Simulation summary

When the (110) surface of tetragonal Au3CuIn2 [P4mm] (10.0 Å slab) is calculated with r2SCAN+D4, the electronic DOS in a window of about ±0.2 eV centered on the Fermi energy is 0.319 states/eV per atom.

Experimentally, PbTe (Fm-3m) has an ionisation energy of 5 eV (photoemission threshold). When the (110) surface of rock-salt PbTe [Fm-3m] (9.2 Å film) is calculated with HSE06, the VBM depth below vacuum is 5.05 eV.

We ran PBE on orthorhombic Sc2InAlN4 [Pmmm] and found that its mean atomic volume is 11.2 Å^3/atom.

We ran WC on YAuZn4 [P6/mmm] and found that its electronic DOS in a window of about ±0.4 eV centered on the Fermi energy is 0.400 states/eV per atom.

We ran r2SCAN on a (110) film of IrCoAl2 (about 8 Å thick, with Ag for the outermost Al) (remark: doubtful) and found that its E_vac − E_F is 4.67 eV.

When orthorhombic WMo2ReSe8 [Pmm2] is calculated with r2SCAN+rVV10 (remark: doubtful: it includes the strain energy of another functional's geometry), the E_form is -0.56 eV per atom.

When a vanadium-on-Hf substitution in trigonal HfTe2 [P-3m1] (1 out of 9) is calculated with PBE+D3(BJ), the unit-cell edge length a is 3.855 Å, the lattice constant c is 6.535 Å, the mean dopant-site bond length (CN = 6) is 2.780 Å and the relative change in mean atomic volume is -1.569 %.

When MnFeRh2 [Fm-3m] is calculated with PBE, the electronic DOS in a window of about ±0.4 eV centered on the Fermi energy is 0.939 states/eV per atom, the spin polarisation near the Fermi level is 1.58 % and the maximum local spin moment is 3.478 μ_B.

When Cd10Se8TeS [C222] is calculated with r2SCAN (remark: doubtful: it includes the strain energy of another functional's geometry), the E_form is -0.73 eV per atom.

When YScGeSiO7 [P1] is calculated with optB86b-vdW (remark: doubtful), the directional harmonic mean hole mass ⟨1/m_h*⟩⁻¹ is 2.485 m0.

We ran PBE+D3(BJ) on a freestanding sheet of rhombohedral InGaSSe [R3m] (3L) (remark: doubtful) and found that its CBM depth below vacuum is 4.74 eV.

We ran PBE on orthorhombic TiPdAlAs [Pmn21] and found that its mean atomic volume is 17.1 Å^3/atom.

We ran PBEsol on As substituting for N in AlN [F-43m] (1 in 16) and found that its unit-cell edge length a is 4.454 Å, its mean dopant-site bond length (CN = 4) is 2.258 Å and its relative change in mean atomic volume is 5.359 %.

We ran PBE on the (11-20) surface of ZnHgSeTe [R3m] (6.6 Å film) and found that its mean NN distance is 2.575 Å, its height difference between the highest and lowest nuclei in the film is 5.109 Å and its shortest interatomic distance is 2.459 Å.

When a neutral Nb vacancy (site 2 of 4) in HfTaNb4N6 [Amm2] (24-atom cell, from the pure elements) is calculated with PBEsol, the energy of formation is 1.86 eV.

When the (010) surface of orthorhombic Li2CuO2 [Immm] (7.4 Å slab) is calculated with PBE, the VBM depth below vacuum is 4.01 eV.

When the (010) surface of monoclinic In2GaAlAs3P [Cm] (10.3 Å slab) is calculated with PBE0@PBE, the calculated E_g (direct) is 2.430 eV.

When rhombohedral Ga6BiPO14 [R3m] is calculated with SevenNet-0 (machine-learned potential), the G_Hill is 40.52 GPa, the Young's modulus (Voigt–Reuss–Hill average) is 108.5 GPa, the elastic constant C11 is 179.4 GPa, the elastic constant C12 is 104.8 GPa, the elastic constant C13 is 76.08 GPa and the elastic constant C33 is 150.4 GPa.

We ran MS2 on trigonal MgAuGa [P31m] and found that its electronic DOS in a window of about ±0.4 eV centered on the Fermi energy is 0.294 states/eV per atom.

When monoclinic SnSi5N8 [Pm] is calculated with PBEsol, the relative permittivity ε_r (electronic contribution, averaged over directions) is 4.645 and the mean long-wavelength refractive index is 2.155.

We ran PBEsol on a P-on-Si substitution (next to 1 Si and 3 Sn) in trigonal SiSn [P3m1] (1 out of 12) and found that its unit-cell edge length a is 4.220 Å, its lattice constant c is 10.40 Å, its mean dopant-site bond length (CN = 4) is 2.537 Å and its relative change in mean atomic volume is -0.113 %.

We ran r2SCAN on the (010) surface of YScInN3 [Imm2] (7.1 Å film) and found that its VBM depth below vacuum is 3.95 eV.

Experiment gives WS2 (R3m) an ionisation energy of 5.74 eV (film, 1 layer). We ran PBE+D3(BJ) on a sheet of 3R-WS2 [R3m] (2 layers) (remark: doubtful) and found that its VBM depth below vacuum is 5.19 eV.

We ran HSE06 on Al3As2Sb [Imm2] and found that its calculated E_g (direct) is 1.761 eV.

When In4Al2Ga2S3Se5 [Pm] is calculated with PBE+D3(BJ), the E_form is -0.59 eV per atom.

When a freestanding sheet of monoclinic HfSSe [P21/m] (2L) is calculated with r2SCAN+D3(BJ) (remark: doubtful: the result may have an error that comes from the set-up or the analysis), the conduction-band effective mass is 0.42 m0.

When tetragonal HfCoNiSi2 [I-4m2] is calculated with PBE+rVV10L, the electronic DOS in a window of about ±0.2 eV centered on the Fermi energy is 0.746 states/eV per atom.

We ran PBEsol on In4GaAlN6 [Cm] and found that its E_form is -0.36 eV per atom.

When AgI (F-43m) is measured, the volume is 34.31 Å³/atom (diffraction). We ran MACE-MPA-0 (machine-learned potential) on γ-AgI and found that its mean atomic volume is 36.5 Å^3/atom.

We ran LDA on an O-on-H substitution in tetragonal SrCaH4 [P4/mmm] (doped with 12.5% oxygen) and found that its calculated width of the largest electronic gap close to E_F is 0.998 eV and its calculated energy separation between the highest filled and lowest empty states is 0.000 eV.

When a sheet of Ni2SbTe2 [P63/mmc] (3 layers) is calculated with rev-vdW-DF2, the E_vac − E_F is 4.89 eV.

We ran PBEsol on the (10-11) surface of RhCo [R-3m] (6.7 Å film) and found that its surface energy is 2.54 J/m^2.